Computed values

We ran DFT (PBEsol) on Hf3TaC2N2 [P4/mmm] and found that its volume is 11 Å³ per atom.

We ran DFT-LDA on barium triselenide (BaSe3) [C2/m] and found that its volume is 28 Å³ per atom. Experimentally, BaSe3 (P-421m) has a volume of 28.15 Å³/atom (diffraction).

When NiAl3 [C2/m] (+1% uniaxial strain along [100]) is calculated with MEAM (force field), the volume is 14 Å³ per atom.

When MgZnHfTiN4 [P2/m] is calculated with N12, the volume is 10 Å³ per atom.

When Si5C3Ge2 [I-4m2] ((001) plane strained biaxially by -1.6%) is calculated with HISS, the volume is 13 Å³ per atom.

We ran r2SCAN meta-GGA on Mg5CdTe6 [P31m] and found that its volume is 34 Å³ per atom.

When In3Al2P3As2 [R3m] is calculated with GFN1-xTB (tight binding), the volume is 24 Å³ per atom.

When Ag3Bi [Pmmn] is calculated with HSE06 hybrid DFT, the volume is 21 Å³ per atom.

When Hf2ZrSeTe5 [P3m1] is calculated with HSE06+D3(BJ), the volume is 27 Å³ per atom.

We ran DFT (PBEsol) on Tl3VSeS3 [R3m] and found that its volume is 26 Å³ per atom.

When indium monoselenide (InSe) [R-3m] is calculated with r2SCAN+D3(BJ), the volume is 30 Å³ per atom.

When boron suboxide (B6O) [R-3m] is calculated with PBEsol+D3(BJ), the volume is 7 Å³ per atom. When it is measured, the volume is 7.37 Å³/atom (diffraction).

When HfZr3Ga4Sb4 [I4mm] is calculated with HSE06 hybrid DFT, the volume is 22 Å³ per atom.

When PtAu3 [C2/m] is calculated with DFT-LDA, the volume is 16 Å³ per atom.

When Y2Ga [I4/mmm] is calculated with AM05, the volume is 26 Å³ per atom.

We ran r2SCAN meta-GGA on hafnium monosulfide (HfS) [I41md] ((001) plane strained biaxially by -3%) and found that its volume is 16 Å³ per atom.